compound & symmetry & system & functional & remark & result & measured \\
\hline
Pb2CdS2Se & Imm2 & sheared by +0.75% between the [001] and [100] axes & MACE-MPA-0 (machine-learned potential) & - & total energy per atom referenced to zero strain 0.084 meV/atom; tangential stress 0.148 GPa & - \\
TiAu2 & I4/mmm & -1.5% biaxial strain in the (110) plane & DFT-PBEsol & doubtful & total energy per atom referenced to zero strain 10.24 meV/atom & - \\
Ni4AgCu & Amm2 & - & PET-OMat-S (machine-learned potential) & without LO-TO splitting & top zone-centre optical mode 264 cm⁻¹ & - \\
Cd3ZnSe3Te & Pmm2 & - & Stillinger-Weber (force field) & - & cell volume per atom 28 Å³ per atom & - \\
CdMnTe2 & Cm & biaxially strained by -2% in the (001) plane & DFT-r2SCAN & - & hole effective mass mh* harmonically averaged over directions 0.342 m0; maximum local spin moment 4.361 μ_B; total energy per atom referenced to zero strain 5.941 meV/atom; average of the two in-plane principal stresses (tension taken as positive) -1.404 GPa & - \\
CaV2O4 & Fd-3m & - & DFT-HSE06 & - & maximum local spin moment 1.879 μ_B & CaV2O4 (antiferromagnetic low-temperature phase, P21/c): ordered moment = 1.06 μB (for V, neutron powder diffraction) \\
LuRhIn5 & P4/mmm & cell parameters taken from ScRhIn5 & DFT-PBEsol & - & reflectance at 589 nm 58.41 %; index of refraction at 589 nm 3.229; extinction coefficient at 589 nm 3.630; index of refraction at 193 nm 1.079; extinction coefficient at 193 nm 2.343 & - \\
ScPd3B & Pm-3m & cell parameters taken from LaPd3B & HISS & - & calculated band gap Eg 0.0 eV & - \\
YbFe2Ge2 & I4/mmm & treated as non-magnetic & DFT-HSE06 & - & calculated band gap Eg 0.0 eV & YbFe2Ge2 (I4/mmm): band gap = 0 eV (a metal, no gap) \\
Cr8Pt & I4/mmm & - & DFT-PBEsol & - & c33 415.2 GPa; c44 94.61 GPa; Hill-averaged Poisson ratio 0.346; polycrystalline longitudinal sound velocity 6.431 km/s; shear sound speed (polycrystalline) 3.121 km/s; elastic Debye temperature θD 459.8 K & - \\
Ca2Au2Ga3Al & Cm & under uniaxial strain of +1.2% in the [100] direction & MACE-MPA-0 (machine-learned potential) & - & total energy per atom referenced to zero strain 0.804 meV/atom; uniaxial stress (+ tensile, − compressive) 1.056 GPa & - \\
langasite-type La3Ga5SnO14 & - & biaxially strained by -1% in the (0001) plane & DFT-HSE06 & - & a-axis length 8.198 Å; c-axis length 5.202 Å; mass density 6.077 g cm⁻³; nearest-neighbor distance averaged over all atoms 1.922 Å; minimum distance from Ga to its nearest neighbors 1.805 Å; maximum first-shell bond length around gallium 1.864 Å & unstrained La3Ga5SnO14 (P321): a = 8.251, c = 5.146 Å (diffraction) \\
tetragonal GeO2 & - & - & DFT-PBEsol & - & lowest Γ-point phonon frequency excluding acoustic modes (imaginary reported as negative) 151.3 cm⁻¹; mean electronic dielectric constant ε∞ 4.404; long-wavelength index of refraction (isotropic average) 2.099 & electronic permittivity = 4.1 (in the basal plane), refractive index = 2.05 (tetragonal, rutile) \\
PtSi2O4 & P21/c & -1% uniaxial strain along [100] & MS0 & - & calculated band gap Eg 1.2 eV & - \\
Zr2Mo3Ni & R-3m & - & DFT-PBEsol & - & mean density of states in a window of roughly ±0.2 eV centred on EF 1.079 states/eV per atom & - \\
In3GaAl2Sb6 & Cm & Cm ordered phase, 67% dissimilar pairs & DFT-HSE06 & - & cell volume per atom 32 Å³ per atom & - \\
Ta8Ni3Pt & P422 & - & DFT-r2SCAN & - & a-axis length 6.250 Å; c-axis length 4.913 Å; mass density 15.74 g cm⁻³; nearest-neighbor distance averaged over all atoms 2.557 Å & - \\
YbMn2Pb2 & I4/mmm & - & PBEsol+SOC & not the ground state; 4f moments left out & mean density of states in a window of roughly ±0.2 eV centred on EF 0.817 states/eV per atom; maximum local spin moment 2.793 μ_B; highest atom-resolved orbital moment mL in absolute value 0.027 μ_B & - \\
Na3Ba3As2Bi & P-62m & - & BEEF-vdW & without LO-TO splitting & top zone-centre optical mode 229 cm⁻¹ & - \\
Pb4SrTe5 & R-3m & - & DFT-PBEsol & - & cell volume per atom 34 Å³ per atom & - \\
MoCu2B4 & Immm & - & PET-OMat-S (machine-learned potential) & without LO-TO splitting & top zone-centre optical mode 923 cm⁻¹ & - \\
CaNiF6 & R-3 & - & DFT-r2SCAN & - & absorption edge at α = 10 μm⁻¹ 2.899 eV; extinction coefficient at 589 nm 0.002; index of refraction at 193 nm 0.051; extinction coefficient at 193 nm 0.454 & - \\
Fe5In & P4/mmm & - & DFT-r2SCAN & - & mean density of states in a window of roughly ±0.2 eV centred on EF 0.673 states/eV per atom; spin polarisation near the Fermi level -53.77 %; maximum local spin moment 2.811 μ_B & - \\
Ba2FeTaO6 & P4/mmm & +1.6% biaxial strain in the (001) plane & HSE12s & not the ground state & maximum local spin moment 4.347 μ_B & - \\
RaMoF6 & R-3m & biaxially strained by -1% in the (11-20) plane & DFT-r2SCAN & - & strain perpendicular to the (11-20) plane 1.133 % & - \\
Mg6GeO8 & Fm-3m & - & BLYP & doubtful & hole effective mass mh* harmonically averaged over directions 1.238 m0 & - \\
BaAg2 & P6/mmm & - & MS2 & - & formation enthalpy -0.2 eV per atom & - \\
Sc2TeSe & P4/mmm & - & PET-OMAD-S (machine-learned potential) & - & formation enthalpy -1.4 eV per atom & - \\
CeNi2P2 & I4/mmm & - & DFT-r2SCAN & - & cell volume per atom 14 Å³ per atom & - \\
MgNb2C & R3m & - & SevenNet-0 (machine-learned potential) & - & cell volume per atom 16 Å³ per atom & - \\
Ba2Mo2NO5 & P4/mmm & - & DFT-PBEsol & - & lowest Γ-point phonon frequency excluding acoustic modes (imaginary reported as negative) 97.99 cm⁻¹ & - \\
Hf3Pt & Pm-3n & - & DFT-r2SCAN & - & bulk modulus K 156 GPa & - \\